Computed values

With optB88-vdW, we obtain for Zr2TaMoC4 (space group R3m, no. 160) a theoretical bandgap energy of 0.00 eV. With HISS, we obtain for Sc3Cu (space group Immm, no. 71) a theoretical bandgap energy of 0.00 eV. Calculations on the (010) Si4C3Ge surface (space group Pmn21, no. 31) (11.5-Å-thick slab) with hybrid DFT (HSE06) yield a theoretical bandgap energy of 0.00 eV. With DFT (PBEsol), we obtain for the (100) surface of RhCo (space group I41/amd) (5.4 Å film) a theoretical bandgap energy of 0.00 eV. With SCAN+rVV10, we obtain for Mg2HgZnSe2S2 (space group C2, no. 5) a theoretical bandgap energy of 1.81 eV. With hybrid DFT (HSE06), we obtain for the (100) surface of WFe2Ni (space group I-4m2) (7.2 Å film) a theoretical bandgap energy of 0.00 eV. With hybrid DFT (HSE06), we obtain for a (11-20) film of CuCoS2 (about 12 Å thick (on the ordered crystal's own axes)) a theoretical bandgap energy of 1.39 eV. Calculations on the (110) V4CrMn surface (space group P4/mmm, no. 123) (4.1-Å-thick slab) with hybrid DFT (HSE06) yield a theoretical bandgap energy of 0.00 eV. With hybrid DFT (HSE06), we obtain for the (110) FeB-type titanium monosilicide surface (4.7-Å-thick slab) a theoretical bandgap energy of 0.00 eV. As measured, bulk TiSi (Pnma) has a band gap of 0 eV (metallic, no gap). Calculations on the (100) Mg8Pd2Sn3 surface (space group Cmmm, no. 65) (4.3-Å-thick slab) with DFT (PBEsol) yield a theoretical bandgap energy of 0.00 eV. Calculations on the (11-20) surface of Co3Al (space group P-6m2) (5.1 Å film) with PBEsol+DMFT yield a theoretical bandgap energy of 0.00 eV. With hybrid DFT (HSE06), we obtain for a (010) film of Hf4O (about 14 Å thick) a theoretical bandgap energy of 0.00 eV. With HISS, we obtain for the (100) TaNb2Mo3 surface (space group Cmm2, no. 35) (9.6-Å-thick slab) a theoretical bandgap energy of 0.00 eV. With DFT-LDA, we obtain for Y2TiMnGa2B (space group Cm, no. 8) a theoretical bandgap energy of 0.00 eV. With hybrid DFT (HSE06), we obtain for the (110) MgHfZrZn surface (space group P4mm, no. 99) (6.5-Å-thick slab) a theoretical bandgap energy of 0.00 eV. Calculations on the (100) BaCuSeF surface (space group P4/nmm, no. 129) (6.2-Å-thick slab) with DFT-LDA yield a theoretical bandgap energy of 1.18 eV. When bulk BaCuSeF (P4/nmm) is measured, the optical gap is 3.0 eV (at about 300 K). With hybrid DFT (HSE06), we obtain for a (100) film of gallium antimonide (approx. thickness 14 Å, As instead of the outermost Sb) a theoretical bandgap energy of 0.00 eV. With DFT-LDA, we obtain for Ti2WB2 (space group P4/mbm) a theoretical bandgap energy of 0.00 eV. With hybrid DFT (HSE06), we obtain for the (11-20) NbAu2 surface (space group P6/mmm, no. 191) (11.6-Å-thick slab) a theoretical bandgap energy of 0.00 eV. With DFT (PBEsol), we obtain for the (10-11) Zr3O2 surface (space group R-3c, no. 167) (6.9-Å-thick slab) a theoretical bandgap energy of 0.00 eV. Calculations on Cr2InCl6 (space group P-31m, no. 162) with DFT (PBEsol) yield a theoretical bandgap energy of 0.00 eV. Calculations on a sheet of HfZrV2Se8 (space group C2/m, no. 12) (1L nanosheet) with HSE12s yield a theoretical bandgap energy of 0.00 eV. Calculations on the (100) Pt2Ni2Cu5Al surface (space group C2, no. 5) (8.4-Å-thick slab) with DFT (r2SCAN) yield a theoretical bandgap energy of 0.00 eV. Calculations on a (110) film of TaAu2Cu (about 8 Å thick, with Pd for the outermost Au) with HISS+SOC yield a theoretical bandgap energy of 0.00 eV.